First-principles data

Calculations on Ruddlesden-Popper Ba2SnO4 (space group I4/mmm) (under +1.5% shear between [110] and [001]) with rigid-ion Morse (force field) yield an energy difference ΔE with respect to the unstrained lattice of 0.351 meV atom⁻¹ and a σ_shear of 0.458 GPa.

With DFT (LDA), we obtain for NiAu2 (space group Cmmm) a calculated energy gap of 0.00 eV.

Calculations on As2S2Se (space group R3m) (-0.5% (0001) biaxial strain) with r²SCAN+D3(BJ) yield an average volume per atom of 20.9 Å³ per atom.

Calculations on CdHgZn3Se5 (space group Imm2) (+1% (001) biaxial strain) with HSE03 yield a calculated energy gap of 1.28 eV.

With SevenNet-0+D3(BJ) (machine-learned potential), we obtain for Ca3Sc4O9 (space group R3) a Hill-averaged shear modulus GH of 58.11 GPa, a polycrystalline Young's modulus (Hill) of 153.0 GPa, an elastic modulus C11 of 234.1 GPa, an elastic modulus C12 of 108.3 GPa, an elastic modulus C13 of 73.74 GPa and an elastic modulus C33 of 267.7 GPa.

Calculations on C10H6N4O4 (space group Fmmm) (at 0.5 GPa) with HSE03 yield a calculated energy gap of 2.71 eV.

Calculations on Pd2Si (space group P-62m) (+2% (10-10) biaxial strain) with r²SCAN+rVV10 yield a calculated energy gap of 0.00 eV. In the lab, unstrained Pd2Si (P-62m) shows a band gap of 0 eV (a metal, no gap).

With DFT-r2SCAN, we obtain for V2GaSi (space group P63/mmc) (in the unit cell of Ta2GaSi) a density of states N(E) averaged over approximately EF ± 0.2 eV of 1.030 states/eV per atom.

Calculations on CrNi4Au3 (space group I4/mmm) (in the unit cell of CrPt4Au3) with DFT-PBEsol yield a density of states N(E) averaged over approximately EF ± 0.2 eV of 1.369 states/eV per atom, a spin polarisation in the vicinity of the Fermi level of 42.53 %, a highest spin magnetic moment among all atomic sites of 3.028 Bohr magnetons, a MCA energy (positive for easy-axis anisotropy) of -0.054 meV atom⁻¹, a uniaxial magnetocrystalline anisotropy constant Ku (positive for easy axis) of -0.556 MJ/m³ and an element-resolved orbital moment for the most magnetic element of 0.007 Bohr magnetons.

With PET-MAD-S 1.6 (machine-learned potential), we obtain for Hf3Ti2In3 (space group Immm) (+1.2% shear strain between [001] and [100]) an energy difference ΔE with respect to the unstrained lattice of 0.488 meV atom⁻¹ and a σ_shear of 0.671 GPa.

Calculations on Pb3STeSe (space group C2/m) (-2.4% (100) biaxial strain) with DFT-r2SCAN yield a hole effective mass (harmonic mean over directions) of 0.135 m₀, an energy difference ΔE with respect to the unstrained lattice of 7.439 meV atom⁻¹ and a half-trace of the in-plane stress tensor (compression negative) of -1.682 GPa.

Calculations on Pb3Sn2CdTe6 (space group C2/m) (under 1.5 GPa pressure) with DFT-HSE06 yield a calculated energy gap of 0.31 eV.

With DFT-r2SCAN, we obtain for Cd4PbS3Te2 (space group Cm) (on the lattice of Cd4HgS3Te2) an effective mass of electrons of 0.38 m₀.

With SevenNet-l3i5 (machine-learned potential), we obtain for Cu2ZnGeTe3Se (space group P1) (ordered, space group P1, 42% unlike pairs) a S-wave velocity of the polycrystalline material of 1.816 km/s and a θD from elastic constants of 203.4 K.

Calculations on ZrSe3 (space group P21/m) (ε_[001] = +0.8%, uniaxial) with rev-vdW-DF2 yield an average volume per atom of 24.0 Å³ per atom. When unstrained ZrSe3 (P21/m) is measured, the volume is 23.74 Å³/atom (diffraction).

Calculations on C13H11Br2N2Sb (space group Cm) (+1.6% (001) biaxial strain) with LAK yield a calculated minimum direct band gap of 2.317 eV.